- Cs₂KRbTe₆ (Cm): DFT-PBEsol formation energy -0.72 eV/atom
- GeBiSbSe₄, 2D sheet: SCAN+rVV10 (remark: doubtful) electron affinity 5.68 eV
- Ba₃SrW₂O₆F₈ (P1): DFT (r2SCAN) (remark: doubtful) harmonic average of the effective mass of holes over crystal directions 2.799 mₑ
- Yb₃InC (Pm-3m): SevenNet-0 (machine-learned potential) cell volume per atom 26.0 Å3/atom
- YSc4Pt5 (P4/mmm): MACE-MPA-0 (machine-learned potential) G_VRH 38.88 GPa, VRH Young's modulus 105.8 GPa, elastic stiffness coefficient c11 160.2 GPa, elastic stiffness coefficient c12 106.7 GPa, elastic stiffness coefficient c13 108.5 GPa, elastic stiffness coefficient c33 173.8 GPa
- V₅RuGe₂ (P-4m2), uniaxial [100] strain of -0.8%: r2SCAN+SOC cell volume per atom 13.1 Å3/atom
- CuNi₂VS₄ (P-42m): DFT (r2SCAN) D_calc 4.050 g/cm^3, avg. NN distance rNN 2.222 Å, a-axis length 5.260 Å, lattice parameter c 5.336 Å, mean distance d_avg of the 4 nearest atoms from the Cu site 2.307 Å
- ScWCo (Imma): DFT-PBEsol computed energy gap 0.00 eV
- C₇H₄NiO₂S₇ (C2/c), under 2 GPa pressure: r2SCAN+D3(BJ) wavenumber of the lowest-lying optical phonon at the Brillouin zone centre (negative if imaginary) 45.31 cm⁻¹
- In₃GeBi (P2₁/m): MACE-MPA-0 (machine-learned potential) wavenumber of the lowest-lying optical phonon at the Brillouin zone centre (negative if imaginary) 21.40 cm⁻¹
- C4H6O4 (P21/c): HSE06+D3(BJ) formation energy -0.60 eV/atom
- MnP-type MoAs (Pnma), +0.75% uniaxial strain along [010]: hybrid DFT (HSE06) computed energy gap 0.00 eV
- K₃NaAu₂As₂ (Pm): DFT-PBEsol (remark: without LO-TO splitting) ω_max(Γ) 220 cm⁻¹
- Hf₂CrMoN₂ (Amm2): DFT-PBEsol formation energy -0.89 eV/atom
- InNbO4 (P2/c), -0.8% uniaxial strain along [100]: DFT-PBEsol cell volume per atom 12.0 Å3/atom [experiment: unstrained InNbO4 (P2/c): volume 11.96 Å³/atom (diffraction)]
- SrMgCr₂O₈ (I-4m2): DFT-PBEsol computed Eg (direct) 2.299 eV